Computed values

At the HSE06 hybrid DFT level, CuAlP₂Se₆ in No. 146 shows a calculated smallest direct gap of 1.93 eV.
At the HSE06 hybrid DFT level, Nb3TeI7 in R3m shows a calculated smallest direct gap of 1.34 eV.
According to HSE06 hybrid DFT, CsCuO₂ in No. 63 has a calculated smallest direct gap of 3.34 eV, a calculated electronic band gap E_g with SOC included of 3.07 eV, a mass density of 4.29 g/cm³ and a formation energy with respect to competing phases of -32 meV atom⁻¹.
According to HSE06 hybrid DFT, alpha-BiTaO₄ has a calculated smallest direct gap of 4.47 eV. In the lab, BiTaO4 (P-1) shows a band gap of 2.77 eV (powder, UV-visible diffuse reflectance).
According to HSE06 hybrid DFT, BaY₂Te₄ in No. 62 has a calculated smallest direct gap of 1.47 eV.
At the HSE06 hybrid DFT level, Sn₃As₂Te₂S₄ in No. 166 shows a calculated smallest direct gap of 0.23 eV and a calculated electronic band gap E_g with SOC included of 0.19 eV.
According to HSE06 hybrid DFT, Ba₃TiO₅ in No. 140 has a calculated smallest direct gap of 4.17 eV.
According to HSE06 hybrid DFT, Al₂CS in No. 122 has a calculated smallest direct gap of 2.52 eV.
At the HSE06 hybrid DFT level, chalcopyrite BeSiAs₂ in No. 122 shows a calculated smallest direct gap of 1.66 eV.
At the HSE06 hybrid DFT level, ScVO₄ in No. 63 shows a calculated smallest direct gap of 4.64 eV. In experiments on ScVO4 (I41/amd), the optical gap is 3.49 eV (77 K, lowest band of the luminescence excitation spectrum).
At the HSE06 hybrid DFT level, Tl₄MgI₆ in No. 229 shows a calculated smallest direct gap of 3.00 eV and a calculated electronic band gap E_g with SOC included of 2.46 eV.
At the r2SCANh level, ordered In₀.₅Ga₁.₅O₃ in No. 8 shows a calculated smallest direct gap of 3.61 eV, a calculated electronic band gap E_g with SOC included of 3.56 eV, a mass density of 6.17 g/cm³ and a formation energy with respect to competing phases of 24 meV atom⁻¹. In the lab, In0.5Ga1.5O3 (alloy) shows a band gap of 4.55 eV (film). In the lab, In0.5Ga1.5O3 (alloy, monoclinic beta-Ga2O3 type (dominant), C2/m) shows a band gap of 4.55 eV (film).
According to HSE06 hybrid DFT, CuInSiTe₄ in No. 82 has a calculated smallest direct gap of 1.94 eV, a mass density of 5.34 g/cm³ and a formation energy with respect to competing phases of 12 meV atom⁻¹.
According to HSE06 hybrid DFT, CaY₂Ge₄O₁₂ in No. 67 has a calculated smallest direct gap of 5.23 eV.
According to r2SCANh, Sr₂AlNbO₆ in No. 225 has a calculated smallest direct gap of 4.37 eV, a mass density of 5.54 g/cm³ and a formation energy with respect to competing phases of -49 meV atom⁻¹.
At the HSE06 hybrid DFT level, Na₅BiO₅ in No. 12 shows a calculated smallest direct gap of 2.64 eV.